We ran DFT (PBEsol) on LiSnO3 (#99) and found that its unit cell dimension a is 4.046 Å, its c is 4.061 Å, its crystal density is 4.337 g/cc and its average nearest-neighbor distance is 2.033 Å.

We ran Stillinger-Weber (force field) on CdZnSe2 (#156) (-0.5% biaxial strain parallel to (0001)) and found that its strain energy is 0.509 meV atom⁻¹ and its mean in-plane stress σ∥ (positive = tensile) is -0.657 GPa.

We ran PBE+D3(BJ) on rock-salt zinc oxide and found that its computed band gap Eg is 1.0 eV. Experiment gives ZnO (hexagonal) a band gap of 3.3 eV (4 K, direct).

When LiCaSb (#129) is calculated with GW (G0W0@PBE), the computed band gap Eg is 1.7 eV.

When In5AsSb4 (R3m) is calculated with PET-OMAD-S (machine-learned potential), the elastic stiffness c44 is 18.05 GPa, the VRH Poisson's ratio is 0.293, the theoretical Vickers hardness (Hv, empirical model) is 3.122 GPa, the longitudinal wave velocity of the polycrystalline aggregate is 3.533 km/s, the speed of sound (shear waves, polycrystal) is 1.911 km/s and the Debye temperature derived from elastic moduli is 197.3 K.

We ran PBEsol+D3 on Cs2CdPbCl6 (#225) and found that its volume per atom is 31 Å³/atom.

When GeSiCSn (#156) is calculated with DFT (PBEsol), the density of states N(E) averaged over approximately EF ± 0.4 eV is 0.336 states/eV per atom.

We ran GFN1-xTB (tight binding) on Pb8Se7Te (#12) (-2% biaxial strain parallel to (100)) and found that its strain energy is 5.409 meV atom⁻¹ and its mean in-plane stress σ∥ (positive = tensile) is -1.677 GPa.

When MoAg (Cmmm) is calculated with r2SCAN meta-GGA, the formation energy per atom is 0.5 eV/atom.

We ran DFT (PBEsol) on PdAu4 (#12) (remark: doubtful: the k-mesh, or the interpolation on it, may be too coarse) and found that its density of states N(E) averaged over approximately EF ± 0.2 eV is 0.328 states/eV per atom.

We ran PET-OMAD-S (machine-learned potential) on GeSi5 (P3m1) (+2% biaxial strain in the (0001) plane) and found that its strain energy is 9.430 meV atom⁻¹ and its mean in-plane stress σ∥ (positive = tensile) is 3.653 GPa.

We ran DFT (PBEsol) on cubic perovskite potassium manganese fluoride (#221) (+2% biaxial strain parallel to (001)) and found that its volume per atom is 15 Å³/atom. As measured, unstrained KMnF3 (Pm-3m) has a volume of 14.68 Å³/atom (240 K, diffraction).